Calculated properties

compound & symmetry & system & theory & remark & result & experiment \\
\hline
trigonal Ru3Ir & P-3m1 & +2% biaxial strain in the (11-20) plane & DFT-PBEsol & - & cell volume per atom 13.9 Å^3/atom & - \\
trigonal Te & P3121 & +1.5% biaxial strain in the (10-10) plane & SevenNet-0+D3(BJ) (machine-learned potential) & doubtful; without LO-TO splitting & maximum zone-center phonon frequency (no LO-TO splitting) 121 cm^-1 & unstrained Te (trigonal, P3121): highest zone-centre phonon 140 cm⁻¹ (300 K, Raman scattering) \\
Na2Zn3Te4 & P-43m & +1% biaxial strain in the (111) plane & DFT (LDA) & - & harmonic average of the effective mass of holes over crystal directions 0.229 m₀; E_strained − E_unstrained 0.457 meV/atom; half-trace of the in-plane stress tensor (compression negative) 0.273 GPa & - \\
tetragonal ordered Hf0.5Zr0.5O2 & P-4m2 & - & AM05 & - & theoretical smallest direct gap 4.338 eV & - \\